We ran PET-MAD-S 1.6 (machine-learned potential) on As substituting for Si in SrSi2 (P4132) (1 in 16) and found that its energy of substitution is -0.25 eV.
We ran rev-vdW-DF2 on beta-FeB (Pnma) and found that its electronic DOS in a window of about ±0.2 eV centered on the Fermi energy is 0.807 states/eV per atom, its spin polarization around the Fermi energy is -77.42 % and its largest atomic spin magnetic moment is 1.160 Bohr magnetons. When it is measured, the ordered moment is 1.1 μB (for Fe, 4 K, magnetisation).
When Rh (Fm-3m) is calculated with r2SCAN+rVV10, the calculated E_gap is 0.00 eV. When it is measured, the band gap is 0 eV (a metal, no gap).
We ran r²SCAN on a (111) film of Sc (about 8 Å thick, with Zr for the outermost Sc) and found that its work function Φ is 4.23 eV.
We ran PBE+D3(BJ) on Bi at the Se position (site 1 of 3) in monoclinic W3MoS5Se3 (Cm) (1-in-6 replacement) and found that its a-axis lattice constant is 25.89 Å, its b lattice parameter is 3.200 Å, its lattice constant c is 5.552 Å, its ⟨dNN⟩ (dopant site, 3-fold coordination) is 2.861 Å and its relative change in volume per atom is 2.529 %.
We ran GGA-PBE on Hf at the Nb position in rhombohedral Li2NbAsO6 (R3) (1-in-4 replacement) (remark: doubtful) and found that its net magnetic moment of the simulation cell (spin only) is 1 Bohr magnetons.
When anticotunnite Na2S(010) (4.3 Å slab) is calculated with DFT-LDA, the calculated E_gap is 1.60 eV.
We ran PBE0@PBE on orthorhombic SnGeO4 (Cmmm) and found that its calculated maximum gap around the Fermi energy is 3.507 eV and its calculated E_LUMO − E_HOMO is 3.507 eV.
When diamond cubic Si(110) (Fd-3m) (5.8 Å thick hydrogen-passivated film) is calculated with DFT-LDA, the ionisation energy is 4.97 eV.
We ran PET-OMat-S (machine-learned potential) on Hf at the In position in orthorhombic indium gallium phosphide (In2Ga5P7) (Imm2) (1-in-4 replacement) and found that its energy of substitution is -0.34 eV.
We ran HSE06@PBE on monoclinic Al2B3P5(010) (Cm) (6.8 Å slab) and found that its ionisation energy is 5.89 eV.
When monoclinic CsRbTl2Bi4O8 (C2) is calculated with DFT-LDA (remark: doubtful: it relaxed to a cell whose proportions differ from the given one's by over 8%), the formation enthalpy is -1.17 eV/atom.
We ran MACE-MPA-0 (machine-learned potential) on a neutral In antisite on the Ga site in monoclinic indium gallium aluminum nitride (In2GaAlN4) (Pm) (relative to the pure elements, supercell of 32 atoms) and found that its ΔEf is 1.31 eV.
We ran PET-OMat-S (machine-learned potential) on Nb at the Zr position in tetragonal strontium zirconium titanium oxide (Sr2ZrTiO6) (I4/m) (1-in-4 replacement) and found that its energy of substitution is 2.18 eV.
We ran HSE on α-CsPbI3 (Pm-3m) and found that its calculated E_gap is 1.93 eV.
When wurtzite GaP(11-20) (P63mc) (7.7 Å slab) is calculated with HSE06@PBE, the EA is 3.54 eV. Experimentally, GaP (F-43m) has an electron affinity of 4 eV (300 K).
We ran GGA-PBE on tetragonal BaZnAsF(100) (P4/nmm) (4.2 Å slab) and found that its ionisation energy is 3.98 eV.
We ran optB88-vdW on trigonal W2Nb2Se3STe4 (P3m1) (remark: doubtful: the average over energy may be far from the value at the Fermi level itself, and can even change the other way) and found that its electronic DOS in a window of about ±0.4 eV centered on the Fermi energy is 0.460 states/eV per atom.
When the (010) surface plane of orthorhombic W3Re intermetallic (Immm) (6.6 Å slab) is calculated with WC, the electronic DOS in a window of about ±0.2 eV centered on the Fermi energy is 0.793 states/eV per atom.
We ran GGA-PBE on a neutral N vacancy (next to 4 Ti and 2 Zr) in tetragonal zirconium titanium nitride (ZrTiN2) (P4/mmm) (supercell of 32 atoms) and found that its average outward movement of the atoms coordinating the defect site is 0.120 Å and its maximum displacement of a host atom from its unrelaxed position is 0.156 Å.
When orthorhombic MgZnSi2O6 (I222) is calculated with PBE0, the calculated E_gap is 6.59 eV.
When the (010) surface plane of orthorhombic gallium aluminum arsenide (Ga2AlAs3) (Imm2) (6.1 Å slab) is calculated with BLYP+D3(BJ) (remark: doubtful: it includes the strain energy of another functional's geometry), the surface energy per unit area is 0.97 J/m2.
We ran GGA-PBE on the (010) surface plane of orthorhombic barium palladium oxide (Ba2PdO3) (Immm) (4.1 Å slab) and found that its EA is 2.30 eV.
When In3Ga2As4Sb (Imm2) is calculated with r²SCAN (remark: doubtful: it includes the strain energy of another functional's geometry), the formation enthalpy is -0.35 eV/atom.